Simulation summary

Formula & Space group & Case & Functional & Remark & Highest Γ-point phonon frequency [cm-1] & lab value \\
\hline
CuAu-I ordered In$_{0.5}$Ga$_{0.5}$As & P$\bar{4}$m2 & uniaxially strained by +3% along [110] & DFT (PBE) & without LO-TO splitting & 230 & - \\
hexagonal diamond silicon & - & (0001) biaxial strain, ε = +4.5% & MACE-MPA-0 (machine-learned potential) & without LO-TO splitting & 399 & unstrained Si (4-layer polytype, P63/mmc): highest zone-centre phonon 516 cm⁻¹ (powder, Raman at room temperature) \\
Au$_7$Pt & Fm$\bar{3}$m & - & DFT-LDA & without LO-TO splitting & 186 & - \\
CrVO4-type PVO4 & Cmcm & - & DFT (PBE) & not the ground state; without LO-TO splitting & 1019 & - \\